Calculated properties

Au₈O₃S (#111), +0.8% isotropic strain within the (001) plane | HSE06@PBE | calculated E_gap 1.5 eV
CaSn₃O₄, two-dimensional crystal | DFT (PBE) (remark: doubtful) | ionization potential (IP) 5.1 eV
HfTi₄C₂N₃ (#44), -1% isotropic strain within the (001) plane | DFT (PBE) | cell parameter a 3.056 Å | lattice parameter b 4.296 Å | c-axis length 15.49 Å | density ρ 7.116 g/cm³ | mean nearest-neighbour (NN) spacing 2.131 Å | shortest Ti nearest-neighbour distance 2.102 Å
Sr₂FeTaO₆ (#123), under uniaxial strain of +0.5% in the [100] direction | MACE-MPA-0 (machine-learned potential) | volume 13 Å3/atom; vs measured: unstrained Sr2FeTaO6 (P21/c): volume = 12.57 Å³/atom (diffraction)
TiV₃O₈ (#10) | rSCAN | magnetic moment 0.2 μB/atom
LiCuO (C2/c), at 2.5 GPa | optB88-vdW | volume 11 Å3/atom; vs measured: LiCuO (I4/mmm) at ambient pressure: volume = 11.50 Å³/atom (diffraction)
PdPt3Ge2Si2 (Pm) | vdW-DF-cx | enthalpy of formation -0.5 eV per atom
Cu₃Cl₂Br (#139) | DFT (PBE) | direction-averaged hole mass mh (harmonic mean) 0.706 m_0
silica (#198) | DFT (PBE) | cell parameter a 7.237 Å | density ρ 2.106 g/cm³ | mean nearest-neighbour (NN) spacing 1.620 Å | shortest distance between silicon and a neighbouring atom 1.615 Å; vs measured: a = 7.16 Å (β-cristobalite); SiO2 (phase not stated): density = 2.65 g/cm³ (crystalline)
ferroelectric lithium niobate (#161), R3c before relaxation | DFT (PBE) | relative energy E_rel (reference: R3̄ structure) -17.69 meV/atom
Sb2S3, sheet, +1.5% biaxial strain in its plane | optB88-vdW | calculated direct band gap 1.303 eV
PbBi₂Te₄ (#119) | DFT (PBE) | volume 37 Å3/atom
β-NaFeO2-type magnesium silicon nitride, biaxially strained by -3% in the (100) plane, cell otherwise fixed | DFT (PBEsol) | electron effective mass 0.38 m_0
HfCo₆Ge₄Si₂ (#187), +1% isotropic strain within the (112̄0) plane | MACE-MPA-0 (machine-learned potential) | volume 13 Å3/atom
Ga₂AlP₃ (#36), Cmc21 ordering, 33% unlike pairs | DFT (PBEsol) | volume 20 Å3/atom
Tl2MgZnH6 (Fm-3m) | DFT (PBE) | direction-averaged hole mass mh (harmonic mean) 0.666 m_0
ordered CuAl₀.₅Ga₀.₅O₂ (#44), +0.5% isotropic strain within the (001) plane | DFT (PBEsol) (remark: doubtful) | direction-averaged hole mass mh (harmonic mean) 5.716 m_0
Sb₂PAs (#160) | DFT (PBE) | enthalpy of formation 0.2 eV per atom
tungsten trisulfide (#191), under 2 GPa pressure | SevenNet-0 (machine-learned potential) | volume 27 Å3/atom
Ca₆AuAl (#12) | PET-OMAD-S (machine-learned potential) (remark: without LO-TO splitting) | maximum zone-center phonon frequency (no LO-TO splitting) 239 cm⁻¹
SnGeSi₄ (#44) | GFN1-xTB (tight binding) (remark: without LO-TO splitting) | maximum zone-center phonon frequency (no LO-TO splitting) 459 cm⁻¹
V3CN2 (C2/m) | GFN1-xTB (tight binding) | volume 8 Å3/atom
In2ScTiO6 (I4/m) | MACE-MPA-0 (machine-learned potential) | volume 12 Å3/atom
Ba₃ZnP₂O (#123) | PBE0 | calculated direct band gap 2.071 eV
Cu₂HfWO₆ (#148) | DFT (PBEsol) | electron effective mass 0.55 m_0
3R-CuRhO₂, +3% isotropic strain within the (0001) plane | DFT (PBEsol) | minimum optical phonon frequency ω_min at the Γ point (imaginary modes negative) 137.0 cm⁻¹
HoDy₄Ni₂Bi (#140) | DFT (PBE) | enthalpy of formation -0.5 eV per atom
Fe₂Pt₂PdNi (#8), under uniaxial strain of +3.6% in the [100] direction | DFT (LDA) | longest Pt bond length in the first coordination shell 2.708 Å | average lateral strain -1.120 %
MnFeNi₂P₂ (#31), under uniaxial strain of -2% in the [100] direction | DFT (LDA) | magnetic moment 0.6 μB/atom
Mo₃ReS₈ (#44), +2% isotropic strain within the (001) plane | GFN1-xTB (tight binding) (remark: doubtful: it relaxed to a cell whose proportions differ from the given one's by over 8%) | D(E) averaged from about 0.4 eV below to about 0.4 eV above EF 0.223 states/eV per atom | ΔE vs. the undeformed cell 4.294 meV/atom | mean in-plane stress (negative in compression) 1.837 GPa
Co3Ni5B4 (Amm2), at 6 GPa | MACE-MPA-0 (machine-learned potential) | volume 9 Å3/atom
Ti6BSi2 (P-62m) | DFT (PBEsol) (remark: doubtful: it includes the strain energy of another functional's geometry) | enthalpy of formation -0.7 eV per atom